Calculated properties

| formula | space group | case | method | remark | calculated bandgap [eV] | observed |
|---|---|---|---|---|---|---|
| cobalt monosilicide | - | film with its surfaces parallel to the (001) planes, ca. 9 Å thick | PBE | - | 0.00 | - |
| SnSSe | P3m1 | - | HSE06 | - | 1.45 | SnSSe (alloy, P-3m1): band gap = 1.59 eV (nanostructure, diffuse reflectance) |
| Tl3AsSe2S | #8 | - | r2SCAN | - | 0.97 | - |
| ordered Ta0.5Nb0.5P(010) surface | #7 | film thickness 14.1 Å | r2SCAN | doubtful: the gap is so narrow that the bands may be crossed or inverted | 0.11 | - |
| Pt2Al3 | #164 | - | vdW-DF-cx | - | 0.00 | - |
| PtPdSi2 | #11 | - | PBE | - | 0.00 | - |
| AlIn2GaN4 | #6 | - | PBE | - | 0.57 | - |
| Sc2AlInO6 | #146 | - | GW (G0W0@PBE) | - | 5.45 | - |
| α-quartz germanium dioxide(0001) surface | - | film thickness 5.8 Å | PBE0@PBE | - | 4.55 | bulk GeO2 (hexagonal, quartz type, P3121): band gap = 6.6 eV |
| ottemannite Sn2S3 | Pnma | (010) surface, 7.6 Å film | HSE06@PBE | - | 2.47 | bulk Sn2S3 (Pnma): band gap = 1.14 eV (powder, optical measurement) |
| HfNbS4 | P2/m | - | LDA | - | 0.00 | - |
| alpha-germanium selenide | - | 2D sheet, number of layers: 3 | HSE06@PBE | - | 1.39 | GeSe (Pnma): band gap = 1.26 eV (nanostructure, 4 layers, diffuse reflectance) |
| ordered InP0.5As0.5(001) surface | #198 | film thickness 11.1 Å | r2SCAN | - | 0.80 | - |
| MoReS4 | Pm | - | LDA+SOC | - | 0.00 | - |
| HfCoNiSi2(100) surface | #119 | film thickness 5.6 Å | PBEsol | - | 0.00 | - |
| Sn2Pb6Se5TeS2 | #6 | - | r2SCAN | - | 0.28 | - |
| In3Al2P3As2(11-20) surface | #160 | film thickness 4.1 Å | WC | - | 1.93 | - |
| ordered Hf0.5Zr0.5O2 | #88 | - | GW (G0W0@PBE) | - | 5.88 | - |
| HfS3 | P21/m | sheet, 1 layer | GLLB-SC | - | 2.04 | bulk HfS3 (ZrSe3 type, P21/m): optical gap = 1.95 eV (diffuse reflectance spectroscopy) |
| ordered Sn0.25Ge0.75Te(010) surface | #8 | film thickness 10.6 Å | MS2 | - | 0.39 | - |
| ordered HfS1.5Se0.5 | #8 | 2D sheet, number of layers: 2 | HSE06 | - | 1.52 | - |
| In2AlAs3 | Cm | - | B3LYP | - | 1.52 | - |
| Ta3GeSi5 | - | film with its surfaces parallel to the (001) planes, thickness ≈ 13 Å, indexed as {0001} in the underlying hexagonal cell, Ga substituted for the outermost Si | PBEsol | - | 0.00 | - |
| Co2Al3 | C2/m | (100) surface, 3.7 Å film | PBE | - | 0.00 | - |